DFT results

magnesium yttrium hafnium oxide (MgY₂HfO₆) (space group R3̄, rhombohedral) by MACE-MPA-0 (machine-learned potential) => mean atomic volume 12.9 A^3/atom
NaLiBe2Sb2 (space group C2/m) by PET-OMat-S (machine-learned potential) => mean atomic volume 20.0 A^3/atom
Hf3Sn (space group Pm-3n) by PET-OMat-S (machine-learned potential) => mean atomic volume 21.8 A^3/atom
intermetallic TaTiMo₂ (space group C2/m, monoclinic) by AM05 => mean atomic volume 15.8 A^3/atom
Cd5S2Se3 (space group R3m) by PET-OMAD-S (machine-learned potential) => mean atomic volume 26.7 A^3/atom
Mg4Co (space group I4/m) by PBEsol => mean atomic volume 18.3 A^3/atom
silver thallium telluride (AgTlTe) (space group Pnma, orthorhombic), +1.6% equibiaxial strain in (001) by r2SCAN+rVV10 => mean atomic volume 27.9 A^3/atom; vs experiment: unstrained AgTlTe (Pnma): volume 27.63 Å³/atom (diffraction)
intermetallic Hf₂Rh (space group I4/mcm, tetragonal) by r2SCAN => mean atomic volume 19.4 A^3/atom
barium copper antimonide (BaCuSb) (space group P6̄m2, hexagonal) by CAM-B3LYP => mean atomic volume 30.1 A^3/atom
InGaPAs (space group P3m1, trigonal) by HSE06 => mean atomic volume 24.3 A^3/atom
ordered Sn₀.₃₇₅Si₀.₁₂₅Ge₀.₅ (space group Pmm2, orthorhombic), at 6 gigapascals by r2SCAN => mean atomic volume 24.7 A^3/atom
YSF (space group P6̄m2, hexagonal) by r2SCAN => mean atomic volume 16.8 A^3/atom; vs experiment: YSF (P63/mmc): volume 19.75 Å³/atom (diffraction)
titanium tin telluride (TiSnTe₄) (space group P3m1, trigonal), +1.5% equibiaxial strain in (0001) by LDA => mean atomic volume 27.9 A^3/atom
intermetallic Fe₂Co (space group I4/mmm, tetragonal), at 12 gigapascals by HSE06 => mean atomic volume 11.2 A^3/atom
intermetallic BaNi₂Ga₂ (space group I4/mmm, tetragonal) by PBEsol => mean atomic volume 18.4 A^3/atom
intermetallic MgAuAl (space group F4̄3m, cubic) by PET-OMAD-S (machine-learned potential) => mean atomic volume 19.7 A^3/atom